Simulation summary

- L12 Cu3Al: LDA (VWN) (remark: doubtful: it includes the strain energy of another functional's geometry) E − E(Fm-3m) -14.02 meV per atom
- TaZrMo2P4 (Pmm2): r2SCAN+SOC near-Fermi-level density of states (DOS, window half-width ≈ 0.2 eV) 0.343 states/eV per atom
- ordered NiGa0.5Al0.5 (P63/mmc): LDA near-Fermi-level density of states (DOS, window half-width ≈ 0.2 eV) 0.449 states/eV per atom
- ZrInSe (P4/nmm): r²SCAN mean atomic volume 22 Å^3/atom
- Y3Lu5O4 (C2): GGA-PBEsol Debye temperature derived from elastic moduli 311.5 K
- ZrGe2CuN (P4/mmm): GGA-PBEsol mean atomic volume 15 Å^3/atom
- W3VN4 (Pm): r2SCAN+SOC near-Fermi-level density of states (DOS, window half-width ≈ 0.2 eV) 0.516 states/eV per atom
- Ca2LaY (P4mm): GGA-PBEsol Debye temperature derived from elastic moduli 194.7 K
- BaPtAu4 (Cmmm): LDA near-Fermi-level density of states (DOS, window half-width ≈ 0.2 eV) 0.273 states/eV per atom
- h-BN (P63/mmc), at 2 GPa: GFN1-xTB (tight binding) computed minimum direct energy gap 4.034 eV [observed: BN (hexagonal (h-BN), P63/mmc): smallest direct gap 6.45 eV (film, doped, 300 K, photocurrent excitation spectroscopy)]
- AgBiSBr2 (Cmcm): TM (remark: doubtful: it includes the strain energy of another functional's geometry) formation energy per atom -0.6 eV per atom
- PtNiSe4 (P2/m), keeping the PtNiS4 lattice: r2SCAN+rVV10 near-Fermi-level density of states (DOS, window half-width ≈ 0.2 eV) 0.441 states/eV per atom
- ordered Cu2ZnSiSe2.5S1.5 (P1), +6.75% shear deformation between [001] and [100]: GGA-PBEsol (remark: doubtful) one-third of the trace of the high-frequency dielectric tensor 8.866, n_∞ (orientational average) 2.978
- Sn2ZrF8 (C2/m), +2.4% equibiaxial strain in (001): rVV10 wavenumber of the lowest-lying optical phonon at the Brillouin zone centre (negative if imaginary) 60.39 1/cm
- Fr3CsBr4Cl4 (Amm2): GGA-PBEsol average distance d_avg from Cs to the 5 nearest atoms 3.453 angstrom
- Mo3S3Se2Te (P3m1), uniaxially strained by +1.6% along [1-100]: rVV10 E(ε) − E(0) 2.434 meV per atom, σ (uniaxial, tension positive) 2.376 GPa
- 4H-SiC (P63mc), +2.4% uniaxial strain along [11-20], other dimensions held: HSE computed minimum direct energy gap 4.391 eV [observed: unstrained SiC (cubic, F-43m): smallest direct gap 6.0 eV (300 K)]
- TiCuGe (P4/nmm): r²SCAN electrical resistivity at 300 K 15 uOhm cm
- scheelite ScVO4: PET-OMAD-S (machine-learned potential) bulk modulus 168 GPa [observed: ScVO4 (zircon, I41/amd): bulk modulus 178 GPa (300 K, high-pressure powder XRD)]
- CdI2-type SiS2 (P-3m1), +3.6% shear deformation between [11-20] and [0001]: rev-vdW-DF2 E(ε) − E(0) 0.761 meV per atom, shear stress τ 0.368 GPa
- ZrSi (Fm-3m): GGA-PBEsol (remark: without LO-TO splitting) ω_max(Γ) 362 1/cm
- PtNiCu2 (I-4m2): r2SCAN+rVV10 near-Fermi-level density of states (DOS, window half-width ≈ 0.2 eV) 1.041 states/eV per atom, direction-averaged ω_p 4.003 eV, in-plane Drude plasma frequency 4.177 eV, intraband plasma energy for polarisation parallel to the c axis 3.630 eV, orientation-averaged ρλ product 12.84 10⁻¹⁶ Ω m², resistivity–mean free path product in the basal plane 12.70 10⁻¹⁶ Ω m²
- hexagonal GaTe, uniaxially strained by -2.4% along [1-100]: r2SCAN+D3(BJ) computed minimum direct energy gap 1.392 eV [observed: GaTe (P63/mmc): smallest direct gap 1.45 eV (film, optical transmission)]
- Mg4Bi2AsPO12 (Amm2), external pressure of 3 GPa: GGA-PBEsol (remark: without LO-TO splitting) ω_max(Γ) 1104 1/cm